DFT results

Q: What does DFT (PBE) give for Ba2H3NSe6 [P-62m, hexagonal] (remark: doubtful: the gap is so narrow that the bands may be inverted)?
A: The directionally averaged hole effective mass (harmonic mean) is 1.060 m₀.

Q: What does WC give for willemite-II Si3N4 [I-43d, cubic] (remark: doubtful: it includes the strain energy of another functional's geometry)?
A: The ΔE_f is -1.08 eV/atom.
Measurements on Si3N4 (P63) find a formation enthalpy of -828 kJ/mol (powder, 298.15 K, fluorine combustion calorimetry).

Q: What does DFT-LDA give for the (100) surface of AuInAsCl [Pmn2_1, orthorhombic] (8.1 Å thick layer)?
A: The computed direct gap E_g,dir is 0.753 eV.

Q: What does revPBE+D3(BJ) give for the (11-20) surface of Zn2SSe [R3m, rhombohedral] (4.0 Å thick layer)?
A: The IP is 5.89 eV.